C4H6CuN3 (I-42d): calculated and measured properties

### Volume
| source | value | notes |
|---|---|---|
| r2SCAN+rVV10 | 8.72 Å³/atom | calculated |
| expt. | 9.29 Å³/atom | 293 K, diffraction |